At the r²SCAN+D3(BJ) level, C4H6S2 [Fdd2, orthorhombic] (remark: doubtful) shows a hole effective mass (harmonic mean over directions) of 4.692 mₑ.
At the r²SCAN level, In6N2P3Sb [Pm, monoclinic] (-0.5% biaxial strain in the (010) plane) shows a DOS near E_F (about ±0.4 eV) of 0.078 states/eV per atom, an E(ε) − E(0) of 0.509 meV/atom and a mean in-plane stress (negative in compression) of -0.626 GPa.
According to LDA, MnSnS4 [P2/m, monoclinic] (no spin) has a DOS near E_F (about ±0.4 eV) of 0.982 states/eV per atom.
According to r²SCAN+rVV10, Ge2SeTe [P21/m, monoclinic] (+2.25% shear strain between [100] and [010]) has a mean nearest-neighbour distance of 2.623 Å, a minimum first-shell coordination distance d_min of Ge of 2.547 Å and a longest Ge–X distance (X = first-shell neighbor) of 3.424 Å.
According to PBEsol, FeCo9Pt2 [P3m1] (+1% biaxial strain in the (11-20) plane) has an average volume per atom of 11.7 Å3/atom.
According to PBEsol, TaMoCN [P3m1] (-0.5% biaxial strain in the (0001) plane) has a DOS near E_F (about ±0.4 eV) of 0.380 states/eV per atom, an E(ε) − E(0) of 1.266 meV/atom and a mean in-plane stress (negative in compression) of -3.737 GPa.
According to LDA, MgZnPbCrO6 [R3, rhombohedral] has a hole effective mass (harmonic mean over directions) of 1.234 mₑ.
At the r²SCAN level, HgGeTeO6 [P312, trigonal] shows an electron band mass of 0.22 mₑ.
At the TASK level, O [P42/mnm, tetragonal] (at 4.5 GPa) shows a magnetization M of 1.00 μ_B/atom.
At the WC level, Mn2B3 [P63/mmc] shows a DOS near E_F (about ±0.2 eV) of 0.516 states/eV per atom.
According to r²SCAN, In5BP2As4 [P4mm, tetragonal] (remark: doubtful) has a DOS near E_F (about ±0.4 eV) of 0.372 states/eV per atom.
At the PBEsol+DMFT level, V5Ru4Co [P4/mmm, tetragonal] (-0.75% biaxial strain in the (001) plane) shows a calculated band gap of 0.00 eV.
According to EAM (force field), Ti5Mo4Fe [P4/mmm, tetragonal] has an average volume per atom of 16.0 Å3/atom.
At the r²SCAN level, Ca2BiTaO6 [Amm2] (remark: doubtful) shows a hole effective mass (harmonic mean over directions) of 1.536 mₑ.
According to HSE06, CN [Pnnm, orthorhombic] (at 4 GPa) has a lattice parameter a of 3.899 Å, a b of 5.235 Å, a unit-cell edge length c of 2.351 Å, a crystallographic density D_x of 3.601 g/cm^3, a mean nearest-neighbour distance of 1.419 Å and a minimum first-shell coordination distance d_min of N of 1.419 Å. Experimentally, CN (Pnnm) has a = 3.935 Å (single crystal, synchrotron single-crystal XRD, on the paper's own axes).
At the PBEsol level, V5MoFe4 [P4/mmm, tetragonal] shows a crystallographic density D_x of 7.959 g/cm^3, a mean nearest-neighbour distance of 2.488 Å, a lattice parameter a of 2.910 Å and a mean distance d_avg of the 8 nearest atoms from the Mo site of 2.561 Å.